Simulation summary

r2SCAN run on monoclinic LaY₃O₆ in #8 finished: average nearest-neighbor distance around Y (CN = 7) = 2.400 Å, average nearest-neighbor distance around La (CN = 7) = 2.490 Å
r2SCAN+D3(BJ) run on monoclinic ZrTiTe₄ in #10, +2.4% equibiaxial strain in (100) finished: calculated band-gap energy = 0.00 eV
PBEsol run on Ba3MoO6 in R-3 finished: lowest Γ-point phonon frequency excluding acoustic modes (imaginary reported as negative) = 60.96 cm-1
GLLB-SC run on monoclinic arsenic trisulfide in #12, at the lattice parameters of As₂Se₃ finished: calculated band-gap energy = 1.08 eV; vs measured: unstrained As2S3 (amorphous): optical gap 2.32 eV (Tauc plot)
r2SCAN run on cubic magnesium orthogermanate in #227, -3% uniaxial strain parallel to [001] finished: lowest Γ-point phonon frequency excluding acoustic modes (imaginary reported as negative) = 201.1 cm-1
HSE06 run on trigonal Mg₆SeO₅ in #157 (remark: doubtful: it includes the strain energy of another functional's geometry) finished: heat of formation = -2.46 eV per atom
MACE-MPA-0 (machine-learned potential) run on TiGaB in P-6m2, +0.5% biaxial strain in the (0001) plane finished: mean atomic volume = 12.3 Å³/atom
HSE06+D3(BJ) run on trigonal silicon phosphide in #164 finished: calculated direct band gap = 2.638 eV; vs measured: SiP (Cmc21): band gap 1.71 eV
PET-OMat-S (machine-learned potential) run on tetragonal Sc₂FeAuC in #123, pressure: 4 GPa finished: mean atomic volume = 15.0 Å³/atom
PET-OMat-S (machine-learned potential) run on rhombohedral LuLiSTe in #166 finished: B0 = 47 GPa
HSE06 run on trigonal In₂GaAlAs₄ in #156 finished: lowest Γ-point phonon frequency excluding acoustic modes (imaginary reported as negative) = 40.43 cm-1
HSE06 run on tetragonal AgGaGe₅ in #123 finished: heat of formation = 0.39 eV per atom
LDA run on orthorhombic In₂Ga₂AlP₅ in #44 finished: directionally averaged hole effective mass (harmonic mean) = 0.385 m_e
r2SCAN run on trigonal Pb₅ZnSe₂Te₄ in #156 finished: directionally averaged hole effective mass (harmonic mean) = 0.699 m_e
vdW-DF2 run on hexagonal LaTi₃ in #187 finished: calculated band-gap energy = 0.00 eV
r2SCAN run on tetragonal Zr₂PdGa in #123 finished: mean atomic volume = 18.4 Å³/atom
r2SCAN run on beta-SrBr2 in Fm-3m finished: direction-averaged lattice contribution to the thermal conductivity at 300 K = 1.532 W m⁻¹ K⁻¹, mean κ_lat of the monoisotopic crystal at T = 300 K = 1.534 W m⁻¹ K⁻¹
PBEsol run on tetragonal SrZrPd₂ in #123 finished: single-crystal elastic constant C33 = 134.3 GPa, single-crystal elastic constant C44 = 24.42 GPa, Poisson's ratio (Hill) = 0.321, polycrystalline longitudinal elastic wave velocity vl = 4.046 km s⁻¹, shear sound speed (polycrystalline) = 2.079 km s⁻¹, Debye temperature from elastic constants = 249.5 K
optB88-vdW run on Ga3AlAs2Bi2 in Pmm2 finished: mean atomic volume = 28.3 Å³/atom
LDA run on rhombohedral Cd₄ZnSTe₄ in #160 finished: mean atomic volume = 30.4 Å³/atom
PBEsol run on monoclinic Zn₂HfO₄ in #12, -0.5% equibiaxial strain in (010) finished: lowest Γ-point phonon frequency excluding acoustic modes (imaginary reported as negative) = 78.10 cm-1
PET-OMat-S (machine-learned potential) run on tetragonal AgCuIn₂Te₄ in #121 finished: single-crystal elastic constant C44 = 22.21 GPa, Poisson's ratio (Hill) = 0.329, polycrystalline longitudinal elastic wave velocity vl = 3.245 km s⁻¹, shear sound speed (polycrystalline) = 1.639 km s⁻¹, Debye temperature from elastic constants = 170.5 K
MACE-MPA-0 (machine-learned potential) run on Be2Cd3Se5 in R3m finished: lowest Γ-point phonon frequency excluding acoustic modes (imaginary reported as negative) = 22.04 cm-1
rev-vdW-DF2 run on rhombohedral CaCd₂ZnSe₄ in #160, pressure: 1 GPa finished: mean atomic volume = 28.3 Å³/atom